{"compound": "Hf3ZrO8", "space_group": "Pmm2", "method": "PBEsol", "calculated band gap [eV]": 4.38}
{"compound": "orthorhombic ordered Zr0.25Ti0.75O2", "space_group": "Cmmm", "system": "-2.4% biaxial strain in the (010) plane", "method": "PBE", "hole mass (harmonic mean over directions) [m_e]": 3.027, "energy relative to the unstrained cell [meV/atom]": 25.70, "mean in-plane stress, positive in tension [GPa]": -15.61}
{"compound": "cubic CrTlK2F6", "space_group": "Fm-3m", "method": "MACE-MPA-0 (machine-learned potential)", "volume [Å³/atom]": 19.1}
{"compound": "monoclinic CoMnAs2O7", "space_group": "C2", "method": "PBE+U", "net moment [μB/atom]": 0.00}
{"compound": "Sb2Ge3O9", "system": "two-dimensional (2D) nanosheet, +1.5% uniaxial strain in its plane, at right angles to a shortest lattice vector", "method": "PBEsol", "calculated band gap [eV]": 4.06}
{"compound": "tetragonal Hf4Co4Si7", "space_group": "I4/mmm", "system": "-1% uniaxial strain along [001]", "method": "PBEsol", "mean transverse strain [%]": 0.186}
{"compound": "rhombohedral Zr2CO", "space_group": "R-3m", "method": "MACE-MPA-0 (machine-learned potential)", "lowest optical phonon at the zone centre (negative if imaginary) [cm⁻¹]": 137.6}
{"compound": "trigonal Mn2YbSb2", "space_group": "P-3m1", "system": "-3% biaxial strain in the (0001) plane, other dimensions held", "method": "PBE", "largest spin moment on one atom [μB]": 4.021, "measured": "unstrained Mn2YbSb2 (trigonal CaAl2Si2-type, P-3m1): ordered moment 3.6 μB (for Mn, neutron diffraction)"}